Simulation summary

According to GGA-PBE, Co$_{10}$Mo$_2$Sm (space group Immm) has a lattice parameter along the a axis of 4.679 Å, a lattice constant b of 8.448 Å and a cell parameter along the c axis of 8.462 Å.
At the r²SCANh level, GeInO$_7$ScSi (space group P1) (-1.2% biaxial strain in the (001) plane) shows a calculated minimum direct energy gap of 4.979 eV.
According to rev-vdW-DF2, CdSc4Te7 (space group P-3m1) (remark: doubtful: the gap is so narrow that the bands may be inverted) has a direction-averaged hole mass m$_h$ (harmonic mean) of 0.261 m_0.
According to vdW-DF-C09, FeO$_6$Pb$_2$Ta (space group Fm$\bar{3}$m) has a largest atomic spin magnetic moment of 3.967 Bohr magnetons. Measurements on FeO6Pb2Ta (alloy, R3m) find an ordered moment of 3.08 μB (for Fe, 10 K, neutron powder diffraction).
According to WC, FeO$_6$Sr$_2$Te (space group Fm$\bar{3}$m) has a largest atomic spin magnetic moment of 3.479 Bohr magnetons.
According to r²SCAN, InN$_2$Y (space group Imm2) (remark: doubtful: it includes the strain energy of another functional's geometry) has an energy relative to the P4/nmm ordering of 23.98 meV/atom.
At the PET-OMAD-S (machine-learned potential) level, rhombohedral Sb (space group R$\bar{3}$m) (+1% uniaxial strain along [11-20]) (remark: without LO-TO splitting) shows a highest phonon wavenumber at q = 0 (without LO–TO splitting) of 134 cm^-1. As measured, unstrained Sb (rhombohedral beta-antimony, R-3m) has a highest zone-centre phonon of 150.1 cm⁻¹ (Raman microscopy).
At the PBE+D3(BJ) level, Cl$_2$GeSb$_2$Si (space group Pmm2) shows an electronic density of states near the Fermi level (within about 0.2 eV) of 0.432 states/eV per atom.